DFT results

InBeN (space group P21/c), on the lattice of LiBeN; PBE+D4; electronic density of states near the Fermi level (within about 0.4 eV) 0.136 states/eV per atom
In4Te2SeS (space group P3m1, trigonal), P3m1-type order, 12% pairs of dissimilar atoms; DFT-LDA; V/N 30.5 Å3/atom
IrWO5 (space group Amm2, orthorhombic), -2% strain applied along the [010] axis; r2SCAN meta-GGA; V/N 12.8 Å3/atom
C (carbon) (space group R-3m, rhombohedral); vdW-DF2; V/N 9.2 Å3/atom [experiment: C (Fd-3m): volume = 5.67 Å³/atom (diffraction)]
ZrSi2N4 (space group Pm, monoclinic), -2% strain applied along the [100] axis; DFT (PBE); E_strained − E_unstrained 1.878 meV/atom; σ (uniaxial, tension positive) -2.329 GPa
Pb6HgZnSe8 (space group P2/m, monoclinic), +2.4% equibiaxial strain in (001); DFT (PBE); V/N 30.5 Å3/atom
WO2Se (space group P4/mmm, tetragonal); SCAN (remark: doubtful: it includes the strain energy of another functional's geometry); enthalpy of formation -1.40 eV atom⁻¹
Zn5S2Se2Te (space group R3m, rhombohedral), (10-10) plane strained biaxially by +2.4%, remaining dimensions unchanged; Stillinger-Weber (force field); E_strained − E_unstrained 15.48 meV/atom; avg. in-plane stress (+ = tension) 4.305 GPa
TiSnS2Se2, two-dimensional structure; DFT (PBE) (remark: doubtful: it includes the strain energy of another functional's geometry); enthalpy of formation -0.65 eV atom⁻¹
TiAl3C3 (space group P63/mmc), +1% biaxial strain in the (0001) plane; DFT (PBE) (remark: doubtful: the average over energy may be far from the value at the Fermi level itself, and can even change the other way); electronic density of states near the Fermi level (within about 0.4 eV) 0.229 states/eV per atom
Mn6RuPtN2 (space group P4/mmm, tetragonal); DFT-LDA (remark: doubtful); magnetization M 1.11 μB/atom
SnPtS4 (space group P2/m); DFT-LDA (remark: doubtful: it includes the strain energy of another functional's geometry); enthalpy of formation -0.55 eV atom⁻¹
SiGe (space group I-4m2, tetragonal); GW (G0W0@PBE); calculated band gap 0.95 eV [experiment: Si0.5Ge0.5 (alloy, amorphous): optical gap = 1.45 eV (film, hydrogenated a-Si,Ge:H, about 50 at.% Ge, glow discharge, Tauc plot)]
MgCuAl4O8 (space group F-43m, cubic); DFT (PBEsol); magnetization M 0.07 μB/atom
BaCdPb2 (space group Amm2, orthorhombic); SevenNet-0 (machine-learned potential) (remark: doubtful: it relaxed to a cell whose proportions differ from the given one's by over 8%; without LO-TO splitting); maximum zone-center phonon frequency (no LO-TO splitting) 104 cm⁻¹
PbSiN2 (space group R3m, rhombohedral); PBE+D3(BJ); V/N 15.0 Å3/atom
LaScPb (space group I4/mmm, tetragonal); DFT (PBEsol); mass per unit volume 7.414 g/cm³; average nearest-neighbor distance 3.173 Å; a-axis lattice constant 4.570 Å; c-axis lattice parameter 16.78 Å; ⟨dNN⟩ (Pb site, 9-fold coordination) 3.234 Å
LuB6 (lutetium hexaboride) (space group Pm-3m, cubic); BLYP; ν (Hill average) 0.339
orthorhombic perovskite lanthanum chromium oxide, collinear AFM, moments changing sign from one (010) plane to the next; DFT (PBE); V/N 12.0 Å3/atom [experiment: LaCrO3 (Pnma): volume = 11.71 Å³/atom (298 K, diffraction)]
PdAg3Au2Sn2 (space group Pm, monoclinic), (010) plane strained biaxially by +1%, remaining dimensions unchanged; DFT (PBE); electronic density of states near the Fermi level (within about 0.2 eV) 0.310 states/eV per atom; E_strained − E_unstrained 2.179 meV/atom; avg. in-plane stress (+ = tension) 1.839 GPa
Ag2AlGaS4 (space group I-4, tetragonal); MS2; V/N 21.5 Å3/atom
CsCl-type silver(I) bromide (space group Pm-3m, cubic); DFT (PBEsol); V/N 21.4 Å3/atom [experiment: AgBr (Fm-3m): volume = 24.04 Å³/atom (diffraction)]
HfTaGeO6 (space group Imm2, orthorhombic), at p = 5 GPa; PET-OMat-S (machine-learned potential); V/N 10.3 Å3/atom
ZrMoN2 (space group P-3m1), +2% uniaxial strain along [1-100]; DFT (PBE); average lateral strain -0.450 %
MnFe2Ni5 (space group C222, orthorhombic); DFT (PBEsol); enthalpy of formation -0.01 eV atom⁻¹
SnSi7C8 (space group Pm, monoclinic), -1.5% equibiaxial strain in (001); PET-OMAD-S (machine-learned potential); V/N 10.7 Å3/atom
FeCoPd (space group Pmm2, orthorhombic), lattice fixed to that of FeCoNi; DFT (PBEsol); largest atomic spin magnetic moment 2.655 μB
FeAl2B6 (space group R-3m, rhombohedral); DFT (PBE); electronic density of states near the Fermi level (within about 0.2 eV) 0.157 states/eV per atom; near-EF spin polarization 72.40 %; largest atomic spin magnetic moment 1.788 μB
In4C3 (space group R-3m, rhombohedral); SevenNet-0 (machine-learned potential); bulk modulus 134 GPa
Zr3Si3N8 (space group Pm, monoclinic), lattice fixed to that of Ge3Si3N8; HSE06@PBE; calculated minimum direct energy gap 3.353 eV
Si3C (space group P-4m2); GFN1-xTB (tight binding); V/N 16.0 Å3/atom
IrO2 (space group Pa-3); SevenNet-l3i5 (machine-learned potential); longitudinal acoustic velocity (polycrystalline average) 5.902 km s⁻¹; transverse sound velocity vt of the polycrystalline aggregate 2.912 km s⁻¹; Debye temperature from elastic constants 451.5 K